First-principles data

With GGA-PBEsol, we obtain for Ca2YCu2 in P4/mbm a DOS within ~0.4 eV of EF of 0.764 states/eV per atom.
Calculations on Ta2PtAl3 in R-3m with r²SCAN yield a DOS within ~0.4 eV of EF of 0.441 states/eV per atom.
With r²SCAN, we obtain for Ga4Mn in R-3m a DOS within ~0.4 eV of EF of 0.246 states/eV per atom and a largest single-site spin moment (m_max) of 1.964 μ_B. In experiments on Ga4Mn (cubic PtHg4 type, Im-3m), the ordered moment is 0.8 μB (for Mn, 1.5 K, neutron powder diffraction).
With SevenNet-l3i5 (machine-learned potential), we obtain for SnCdK2S4 in I-42m an incompressibility of 20 GPa.
With DD-r2SCANH, we obtain for AlLuY2O6 in R-3 a theoretical widest band gap in the vicinity of the Fermi level of 7.060 eV and a theoretical ε(lowest unoccupied) − ε(highest occupied) of 7.060 eV.
With GGA-PBEsol, we obtain for Rh4ZrSc5 (110) in P4/mmm (9.0 Å film) (remark: doubtful) a DOS within ~0.2 eV of EF of 0.762 states/eV per atom.
With PET-OMat-S (machine-learned potential), we obtain for the (001) surface of Ga2Al3N5 in C2/m (9.2 Å film) a specific surface energy of 1.81 J/m^2.
With r²SCAN, we obtain for Hg-site Bi (next to 4 Se) in Hg3Cs2Se4 in C2/m (1 in 12) a theoretical widest band gap in the vicinity of the Fermi level of 1.427 eV and a theoretical ε(lowest unoccupied) − ε(highest occupied) of 0.000 eV. As measured, undoped Hg3Cs2Se4 (Ibam) has a band gap of 2.6 eV.
Calculations on the (010) surface of Ni7Al3 in C2/m (3.6 Å film) with HSE yield a DOS within ~0.2 eV of EF of 0.413 states/eV per atom.
With HISS, we obtain for PbBa2F6 in Immm a theoretical Eg^dir of 7.410 eV and a direction-averaged hole mass mh (harmonic mean) of 2.892 m₀.
With GGA-PBEsol, we obtain for Sr3GeN3 in R-3 a theoretical bandgap energy of 0.27 eV.
With LDA, we obtain for a neutral Cs vacancy in CsSnFBr2 in P-1 (30-atom cell) a net μ_spin per cell of 1 μ_B and a largest single-site spin moment (m_max) of 0.377 μ_B.